{"compound": "tetragonal CaAuGa3", "space_group": "I4mm", "method": "vdW-DF3-opt2", "heat of formation [eV atom⁻¹]": -0.5}
{"compound": "wurtzite ZnS", "system": "started as wurtzite", "method": "TM", "heat of formation [eV atom⁻¹]": -0.8, "measured": "ZnS (F-43m): formation enthalpy -206.1 kJ/mol"}
{"compound": "rhombohedral HfSi4C5", "space_group": "R3m", "method": "PBEsol", "heat of formation [eV atom⁻¹]": -0.1}
{"compound": "LaNi2S4", "space_group": "I41/a", "system": "spins ferromagnetic", "method": "PBEsol", "heat of formation [eV atom⁻¹]": -0.9}
{"compound": "NiCu4Al2", "space_group": "R-3m", "method": "r²SCAN", "remark": "doubtful: it includes the strain energy of another functional's geometry", "heat of formation [eV atom⁻¹]": -0.1}
{"compound": "orthorhombic Rb4AuH3", "space_group": "Fmmm", "method": "r²SCAN", "remark": "doubtful: it includes the strain energy of another functional's geometry", "heat of formation [eV atom⁻¹]": -0.2}
{"compound": "tetragonal SrCoHgGa2", "space_group": "P4/mmm", "method": "TM", "heat of formation [eV atom⁻¹]": -0.3}
{"compound": "hexagonal Fe6BSi2", "space_group": "P-62m", "method": "LDA", "remark": "doubtful: it includes the strain energy of another functional's geometry", "heat of formation [eV atom⁻¹]": -0.4}
{"compound": "tetragonal YRuIn5", "space_group": "P4/mmm", "method": "PET-OMat-S (machine-learned potential)", "heat of formation [eV atom⁻¹]": -0.3}
{"compound": "tetragonal Ti2SiPTe2", "space_group": "P-4m2", "method": "HSE06+D3(BJ)", "heat of formation [eV atom⁻¹]": -0.9}
{"compound": "monoclinic ordered Mn8Sn0.5Ge0.5", "space_group": "C2/m", "method": "r2SCAN-L", "remark": "doubtful: it includes the strain energy of another functional's geometry", "heat of formation [eV atom⁻¹]": 0.2}
{"compound": "trigonal ordered Sn0.5Si0.5O2", "space_group": "P312", "system": "P312 order with 88% unlike pairs", "method": "vdW-DF", "remark": "doubtful: it includes the strain energy of another functional's geometry", "heat of formation [eV atom⁻¹]": -1.9}
{"compound": "monoclinic ordered In0.75Ga0.25Te0.25Se0.5S0.25", "space_group": "Cm", "system": "Cm order with 50% unlike pairs", "method": "PET-OMAD-S (machine-learned potential)", "remark": "doubtful: it includes the strain energy of another functional's geometry", "heat of formation [eV atom⁻¹]": -0.4}
{"compound": "Cd2HgO3", "space_group": "C2/m", "method": "r²SCAN", "heat of formation [eV atom⁻¹]": -0.9}
{"compound": "trigonal MoGe3S4Se4", "space_group": "P3m1", "method": "rev-vdW-DF2", "heat of formation [eV atom⁻¹]": -0.3}
{"compound": "monoclinic CI3F3Ge", "space_group": "C2/m", "method": "SevenNet-l3i5+D3(BJ) (machine-learned potential)", "heat of formation [eV atom⁻¹]": -1.1}
{"compound": "tetragonal La2CuAu3Sn4", "space_group": "P-4m2", "method": "SCAN+rVV10", "remark": "doubtful: it includes the strain energy of another functional's geometry", "heat of formation [eV atom⁻¹]": -0.7}
{"compound": "monoclinic PdCrSe4", "space_group": "P2/m", "method": "r2SCAN+rVV10", "heat of formation [eV atom⁻¹]": -0.5}
{"compound": "orthorhombic Hf4C3N", "space_group": "Cmmm", "method": "PBEsol", "heat of formation [eV atom⁻¹]": -1.3}
{"compound": "monoclinic ordered Sr0.5Ca0.5RuO3", "space_group": "C2/m", "method": "SevenNet-0 (machine-learned potential)", "heat of formation [eV atom⁻¹]": -1.8}
{"compound": "trigonal In5AlN3P3", "space_group": "P3m1", "method": "PET-OMAD-S (machine-learned potential)", "heat of formation [eV atom⁻¹]": -0.1}
{"compound": "TiW4Si3C8", "space_group": "P3m1", "method": "SCAN", "remark": "doubtful: it includes the strain energy of another functional's geometry", "heat of formation [eV atom⁻¹]": 0.3}
{"compound": "tetragonal CaCuSb2", "space_group": "P4/nmm", "method": "r²SCAN", "heat of formation [eV atom⁻¹]": -0.5}
{"compound": "NbNi2Al5", "space_group": "I4/mmm", "method": "revTPSS", "remark": "doubtful: it includes the strain energy of another functional's geometry", "heat of formation [eV atom⁻¹]": -0.5}